rubidium hexafluoroarsenate [R-3, #148]
functional: DFT-PBE
remark: without LO-TO splitting
highest-frequency Γ mode without LO–TO splitting: 646 cm-1

Hf3ZrO8 [P-42m, #111], ε_biax = -1% in the (001) plane
functional: DFT-PBEsol
energy relative to the unstrained structure: 4.436 meV per atom
mean in-plane normal stress in the tension-positive convention: -6.236 GPa

Pb2ZnN2 [I4/mmm], at 2.5 GPa
functional: DFT-PBEsol
average volume per atom: 17 Å3/atom

Sc2O2S [P63/mmc]
functional: rSCAN
direction-averaged hole mass mh (harmonic mean): 0.899 mₑ

Sb2SeTe2 [R3m, #160]
functional: HSE06@PBE
computed band gap: 0.2 eV
experiment: Sb2SeTe2 (R-3m): band gap 0.34 eV (296 K, optical transmission)

GaAlN2 [P3m1, #156], ε_biax = -0.5% in the (0001) plane
functional: DFT-PBEsol
cell length a: 3.132 Å
c-axis length: 5.114 Å
volumetric mass density: 4.768 g/cc
average distance from each atom to its closest neighbor: 1.906 Å
minimum distance from Al to its nearest neighbors: 1.897 Å
largest Al–ligand distance in the first coordination shell: 1.900 Å

Fe2CoPd [P4/mmm]
functional: DFT-PBEsol
average DOS within approximately ±0.2 eV of the Fermi level: 0.714 states/eV per atom
average Fermi velocity: 3.285 10⁵ m/s
spin polarisation in the vicinity of the Fermi level: -56.36 %
highest spin moment of any atom: 2.893 μ_B

PZT 50/50 [R3m, #160], ε_biax = -1% in the (0001) plane
functional: DFT-r2SCAN
computed band gap: 3.0 eV

PbCo2CO [Fmmm, #69]
functional: DFT-PBE
volumetric mass density: 7.550 g/cc
average distance from each atom to its closest neighbor: 2.027 Å
cell length a: 8.248 Å
length of lattice vector b: 8.641 Å
c-axis length: 8.716 Å
Pb-site bond length averaged over the 16 nearest neighbours: 3.121 Å

Al2PAs [P3m1], +2% biaxial strain in the (0001) plane
functional: DFT (LDA)
lattice strain Δd/d0 of the (0001) planes: -1.057 %

monoclinic copper germanium sulfide
functional: PBEsol+D3(BJ)
ΔHf: -0.4 eV/atom
experiment: formation enthalpy -226 kJ/mol (298 K, EMF)

tantalum ditelluride, isolated sheet
functional: DFT-PBEsol
average DOS within approximately ±0.2 eV of the Fermi level: 0.986 states/eV per atom
in-plane ⟨Y2D⟩: 63.73 N/m

HfZr2SiO8 [Amm2]
functional: LAK
remark: doubtful
direction-averaged hole mass mh (harmonic mean): 2.216 mₑ

Sn3GeSe4, sheet
functional: DFT-PBEsol
remark: doubtful: it includes the strain energy of another functional's geometry
ΔHf: -0.1 eV/atom

tetragonal platinum monosulfide, ε_biax = +2% in the (001) plane
functional: optB88-vdW
remark: without LO-TO splitting
highest-frequency Γ mode without LO–TO splitting: 456 cm-1

NiAs-type niobium monosulfide
functional: vdW-DF2
remark: doubtful: it relaxed to a cell whose proportions differ from the given one's by over 8%
computed band gap: 0.0 eV

Al4As3Sb [Cm, #8]
functional: DFT-PBE
direction-averaged hole mass mh (harmonic mean): 0.259 mₑ

hafnium titanate [R-3m, #166], constrained to the HfZrO4 lattice
functional: DFT-PBEsol
average distance from each atom to its closest neighbor: 2.157 Å
Ti-site bond length averaged over the 8 nearest neighbours: 2.159 Å

YPb3 [Pm-3m, #221]
functional: DFT (LDA)
remark: without LO-TO splitting
highest-frequency Γ mode without LO–TO splitting: 128 cm-1

NaAs [P4/mmm, #123]
functional: AM05
computed band gap: 0.0 eV

CrNiB8 [C2/m]
functional: DFT (LDA)
remark: doubtful: it includes the strain energy of another functional's geometry
ΔHf: 0.0 eV/atom

Zr2Ni [I4/mcm, #140]
functional: EAM (force field)
average volume per atom: 18 Å3/atom
experiment: volume 18.47 Å³/atom (diffraction)

Sb2Te3 [R-3m], +1.5% uniaxial strain along [11-20]
functional: DFT (LDA)
lowest zone-centre optic mode frequency (negative when imaginary): 52.52 cm-1

half-Heusler titanium cobalt antimonide
functional: DFT-r2SCAN
electron effective mass: 2.02 mₑ

Li2MgSi2O6 [R-3], at 3 GPa
functional: DFT-PBE
direction-averaged hole mass mh (harmonic mean): 2.610 mₑ

Ge3Sn3N8 [P-6, #174]
functional: PET-OMAD-S (machine-learned potential)
average volume per atom: 14 Å3/atom

HfSSe [P2/m], +2.25% biaxial strain in the (100) plane
functional: PBE+D3(BJ)
remark: without LO-TO splitting
highest-frequency Γ mode without LO–TO splitting: 302 cm-1

In3Al3P4As2 [Cm, #8]
functional: PBEsol+D3
remark: doubtful: it includes the strain energy of another functional's geometry
ΔHf: -0.3 eV/atom

FePtNi6 [P4/mmm], +1% biaxial strain in the (110) plane
functional: rSCAN
magnetic moment per atom: 0.9 μB/atom

Bi3SbTe6, sheet
functional: DFT-r2SCAN
EA: 4.2 eV

GeSi9 [R3m, #160]
functional: Tersoff (force field)
remark: without LO-TO splitting
highest-frequency Γ mode without LO–TO splitting: 530 cm-1

WGePbO6 [P2, #3], P = 0.5 GPa
functional: DFT-PBEsol
direction-averaged hole mass mh (harmonic mean): 2.659 mₑ